Q: What does HSE06 give for AsAuF6 in #225?
A: The computed minimum direct band gap is 2.184 eV.

Q: What does HSEsol give for ScGe3O6H3 in #160?
A: The computed minimum direct band gap is 3.290 eV.

Task: estimate the HSE06 result for Cu2CrSe4 in #121 (+2% uniaxial deformation along [001], cell otherwise fixed).
Answer: computed minimum direct band gap 1.040 eV

Task: estimate the sX-LDA result for ordered Ga0.4Al0.6As0.2Sb0.8 in #8 (+1% uniaxial strain parallel to [010]).
Answer: computed minimum direct band gap 0.800 eV

Task: estimate the GW (G0W0@r2SCAN) result for Zn5OTe4 in #82.
Answer: computed minimum direct band gap 1.625 eV and median of the optical transition energies 5.303 eV

Q: What does r2SCAN give for strontium aluminum niobate in #123 (-2% uniaxial strain parallel to [001])?
A: The computed minimum direct band gap is 1.359 eV.

Q: What does M06-HF give for Na2ZrSeO6 in #148?
A: The computed minimum direct band gap is 11.46 eV.

Q: What does HSEsol give for Rn in P63/mmc?
A: The computed minimum direct band gap is 5.991 eV and the harmonic mean of the directional hole effective masses is 1.649 mₑ.

Task: estimate the PBEsol result for LiNbIrIn in F-43m.
Answer: computed minimum direct band gap 1.123 eV

Task: estimate the GW (G0W0@PBE) result for potassium hexafluoroaluminate in #148.
Answer: computed minimum direct band gap 10.46 eV

Q: What does HSE06 give for BeCuGaSe3 in #9 ((001) in-plane biaxial strain of +1%)?
A: The computed minimum direct band gap is 2.057 eV, the energy relative to the unstrained structure is 1.837 meV/atom and the mean biaxial stress (tension positive) is 1.483 GPa.

Q: What does HSE06 give for ordered MoTe1.25S0.75 in #8 (+4.5% shear deformation between [001] and [010])?
A: The computed minimum direct band gap is 1.384 eV.

Task: estimate the r2SCAN0 result for C10H14O4Pt in #2 (+1% biaxial strain parallel to (001), zero out-of-plane strain).
Answer: computed minimum direct band gap 4.627 eV

Q: What does PBEsol give for rhombohedral BiAlO3 in #161 ((10-10) in-plane biaxial strain of -1%)?
A: The computed minimum direct band gap is 2.812 eV.

Task: estimate the DSH result for C12H12F12 in #2.
Answer: computed minimum direct band gap 11.18 eV

Q: What does HSE06+D3(BJ) give for C14H16N2S6 in #2 (under 4 GPa)?
A: The computed minimum direct band gap is 1.809 eV.

Task: estimate the r2SCAN+D3(BJ) result for C5H4N2O3S2 in P-1.
Answer: computed minimum direct band gap 2.550 eV

Task: estimate the r2SCAN+D3(BJ) result for C4H9PO4S in #7 (+1% uniaxial strain parallel to [001]).
Answer: computed minimum direct band gap 4.444 eV

Task: estimate the LC-ωPBE result for ordered PbSnS0.5Te1.25Se0.25 in #10 (remark: doubtful).
Answer: computed minimum direct band gap 3.766 eV

Measurements on unstrained CuNbO3 (C2/m) find a smallest direct gap of 2.09 eV (powder, diffuse reflectance).
Q: What does HSE06 give for CuNbO3 in #12 (+1% uniaxial strain parallel to [001])?
A: The computed minimum direct band gap is 2.295 eV.

Task: estimate the SOGGA result for CdInAsS in #160 (remark: doubtful: the gap is so narrow that the bands may be crossed or inverted).
Answer: computed minimum direct band gap 0.088 eV

Q: What does HSE06@PBE give for In3Ga3P5As in #156 (-1% uniaxial strain parallel to [1-100])?
A: The computed minimum direct band gap is 1.313 eV.

Task: estimate the optB88-vdW result for In2AlP2As in Cm.
Answer: computed minimum direct band gap 0.798 eV

Task: estimate the LDA result for HfSn4S4Se6 in #156 ((0001) in-plane biaxial strain of +2%).
Answer: computed minimum direct band gap 0.741 eV